Computed values

Calculations on α-Si$_3$N$_4$ in P31c (temperature: 300, grain: 20) with Boltzmann equation in PBEsol yield a mean κ$_L$ at 300 K (BTE, PBEsol) of 119.79 W/(m K), a lattice thermal conductivity along the least conductive direction at 300 K (BTE, PBEsol) of 108.34 W/(m K), a PBEsol-BTE phonon thermal conductivity anisotropy factor (maximum/minimum) at T = 300 K of 1.32, a phonon ⟨Γ/ω⟩ at 300 K (PBEsol, BTE) of 0.21 %, a κ$_C$/(κ$_P$ + κ$_C$) at T = 300 K (PBEsol phonon BTE) of 0.43 % and a κ$_l$,avg (300 K, grain size 20 nm, BTE/PBEsol) of 11.76 W/(m K). As measured, it has a thermal conductivity of 59 W/(m K) (300 K).

Calculations on Na2MgSiO4 in Pc (temperature: 300) with Boltzmann equation in PBEsol yield a mean κ$_L$ at 300 K (BTE, PBEsol) of 5.56 W/(m K), a lattice thermal conductivity along the least conductive direction at 300 K (BTE, PBEsol) of 4.68 W/(m K), a PBEsol-BTE phonon thermal conductivity anisotropy factor (maximum/minimum) at T = 300 K of 1.43, a phonon ⟨Γ/ω⟩ at 300 K (PBEsol, BTE) of 2.37 % and a κ$_C$/(κ$_P$ + κ$_C$) at T = 300 K (PBEsol phonon BTE) of 9.12 %.

With Boltzmann equation in PBEsol, we obtain for HgBeTe2 in I-42d, tetragonal (temperature: 300) a mean κ$_L$ at 300 K (BTE, PBEsol) of 2.21 W/(m K), a lattice thermal conductivity along the least conductive direction at 300 K (BTE, PBEsol) of 2.03 W/(m K), a PBEsol-BTE phonon thermal conductivity anisotropy factor (maximum/minimum) at T = 300 K of 1.13, a phonon ⟨Γ/ω⟩ at 300 K (PBEsol, BTE) of 1.82 % and a κ$_C$/(κ$_P$ + κ$_C$) at T = 300 K (PBEsol phonon BTE) of 3.58 %.

With Boltzmann equation in PBEsol, we obtain for delafossite CuGaO2 in R-3m (temperature: 300) a mean κ$_L$ at 300 K (BTE, PBEsol) of 26.52 W/(m K), a lattice thermal conductivity along the least conductive direction at 300 K (BTE, PBEsol) of 20.49 W/(m K), a PBEsol-BTE phonon thermal conductivity anisotropy factor (maximum/minimum) at T = 300 K of 1.88, a phonon ⟨Γ/ω⟩ at 300 K (PBEsol, BTE) of 1.90 % and a κ$_C$/(κ$_P$ + κ$_C$) at T = 300 K (PBEsol phonon BTE) of 1.00 %.